Task: estimate the GGA-PBEsol result for trigonal GaIn2NAs2 (No. 156).
Answer: frequency of the lowest Γ-point optical mode (negative values denote imaginary frequencies) 35.86 1/cm

Q: What does r²SCAN give for monoclinic GaInCu2O4 (No. 12) (uniaxial strain ∥ [001]: -1%)?
A: The theoretical band gap Eg is 0.84 eV.

Q: What does PET-OMAD-S (machine-learned potential) give for cubic perovskite NbSrO3 (uniaxial strain ∥ [001]: -2%)?
A: The volume is 12.8 Å^3/atom.
In experiments on unstrained NbSrO3 (Pnma), the volume is 13.07 Å³/atom (diffraction).

Q: What does GGA-PBEsol give for monoclinic Ti2Ta2Si3Ge (No. 6)?
A: The ρ_calc is 8.289 g/cc, the ⟨dNN⟩ is 2.651 angstrom, the cell parameter a is 5.098 angstrom, the b is 2.913 angstrom, the unit-cell edge length c is 8.291 angstrom and the β angle of the conventional unit cell is 90.01 °.

Task: estimate the PET-OMat-S (machine-learned potential) result for Fe2Pt3Mn3 (P-4m2) (remark: not the ground state).
Answer: Voigt–Reuss–Hill shear modulus 70.30 GPa, E_Hill 169.7 GPa, elastic stiffness constant C11 165.2 GPa, elastic stiffness constant C12 115.2 GPa, elastic stiffness constant C13 44.80 GPa and elastic stiffness constant C33 148.6 GPa

Task: estimate the GGA-PBEsol result for orthorhombic Ti2BiKO6 (No. 38) (remark: doubtful: it includes the strain energy of another functional's geometry).
Answer: formation energy from the elements -2.53 eV/atom

Task: estimate the r²SCAN result for orthorhombic Ru2Si (No. 62) (+2% biaxial strain parallel to (100)).
Answer: cell parameter a 5.169 angstrom, b 4.087 angstrom, unit-cell edge length c 7.536 angstrom, ρ_calc 9.604 g/cc, ⟨dNN⟩ 2.464 angstrom and shortest center-to-vertex distance in the Ru coordination polyhedron 2.461 angstrom
In experiments on unstrained Ru2Si (Pnma), the density is 9.749 g/cm³ (X-ray).

Task: estimate the GGA-PBEsol result for orthorhombic CoPtFe2 (No. 65).
Answer: DOS within ~0.2 eV of EF 0.924 states/eV per atom, Fermi velocity averaged over the Fermi surface 3.062 10⁵ m/s, DOS spin polarization near EF -51.95 %, highest spin magnetic moment among all atomic sites 2.623 μB, direction-averaged ωp 5.609 eV and product of resistivity and electron mean free path, averaged over directions 8.003 10⁻¹⁶ Ω m²

Q: What does LAK give for Ti3AlC2 (P63/mmc)?
A: The DOS within ~0.4 eV of EF is 0.289 states/eV per atom.

Task: estimate the GGA-PBEsol result for hexagonal Sc2Ca2CAs2 (No. 187) (uniaxial strain ∥ [0001]: +2.4%).
Answer: average transverse strain -0.603 %

Q: What does PET-OMat-S (machine-learned potential) give for a sheet of InGaSe2 (+1.2% biaxial strain in its plane)?
A: The frequency of the lowest Γ-point optical mode (negative values denote imaginary frequencies) is 42.38 1/cm.

Task: estimate the PBE+D3(BJ) result for NbSSe (P-3m1).
Answer: ρ_calc 5.656 g/cc, ⟨dNN⟩ 2.505 angstrom, cell parameter a 3.367 angstrom, unit-cell edge length c 12.20 angstrom and mean Nb-site bond distance (CN = 6) 2.530 angstrom